{"formula": "RuMo", "sg": "P-6m2", "xc": "DFT (LDA)", "density of states within about 0.2 eV of the Fermi level [states/eV per atom]": 0.882, "mean Fermi velocity [10⁵ m/s]": 5.234}
{"formula": "ScGa2AlO6", "sg": "R3", "xc": "DFT (PBE)", "mean electron mass [m_e]": 0.35}
{"formula": "ZnRb4PAs", "sg": "R3m", "xc": "MACE-MPA-0 (machine-learned potential)", "elastic constant C44 [GPa]": 2.97, "Poisson's ratio (Hill average)": 0.331, "longitudinal speed of sound in a polycrystal [km/s]": 2.668, "transverse speed of sound in a polycrystal [km/s]": 1.341, "elastic Debye temperature [K]": 130.4}
{"formula": "LaTiPt2", "sg": "Fm-3m", "xc": "DFT (PBEsol)", "remark": "not the ground state", "volume [Å³/atom]": 19.6}
{"formula": "Si5C3Ge2", "sg": "R3m", "case": "+1% biaxial strain in the (0001) plane", "xc": "PBE+D3", "calculated band gap [eV]": 0.00}
{"formula": "InTi3N", "sg": "Pm-3m", "case": "+2.25% [110] uniaxial strain", "xc": "SevenNet-0+D3(BJ) (machine-learned potential)", "lowest optical phonon at the zone centre (negative if imaginary) [cm⁻¹]": 145.2}
{"formula": "ZnCd3Te4", "sg": "Cm", "case": "-3% (001) biaxial strain", "xc": "DFT (r2SCAN)", "volume [Å³/atom]": 32.5}
{"formula": "CdPTe3", "sg": "C2/m", "xc": "PBE+D3(BJ)", "volume [Å³/atom]": 29.9}
{"formula": "TiO2 (titanium dioxide)", "sg": "Fd-3m", "case": "+2.4% (001) biaxial strain", "xc": "LAK", "mean electron mass [m_e]": 1.07, "experimental value": "unstrained TiO2 (anatase, I41/amd): electron mass 1 m_e (smallest effective mass, slightly oxygen-deficient)"}
{"formula": "Cd2SeTe", "sg": "P4/mmm", "case": "on the lattice of Sn2SeTe", "xc": "DFT (r2SCAN)", "mean distance to the nearest neighbour [Å]": 3.102, "mean distance from the Cd site to its 6 nearest neighbours [Å]": 3.104}
{"formula": "In2PAs", "sg": "P-4m2", "xc": "GW (G0W0@PBE)", "calculated band gap [eV]": 0.58}
{"formula": "SnZrPb2O6", "sg": "Pmm2", "xc": "DFT (PBE)", "remark": "doubtful: it includes the strain energy of another functional's geometry", "energy of formation [eV/atom]": -1.85}
{"formula": "anatase hafnium oxide", "sg": "I4_1/amd", "xc": "DFT (PBE)", "volume [Å³/atom]": 14.1, "experimental value": "HfO2 (P21/c): volume 11.53 Å³/atom (diffraction)"}
{"formula": "Sn3PtS8", "sg": "C2/m", "xc": "DFT (LDA)", "calculated smallest direct gap [eV]": 0.749}
{"formula": "AlGa3N4", "sg": "Pm", "case": "-3% (001) biaxial strain", "xc": "RPBE", "hole mass (harmonic mean over directions) [m_e]": 0.586}
{"formula": "Bi2AlGa", "sg": "P-4m2", "xc": "DFT (PBE)", "bulk modulus [GPa]": 37}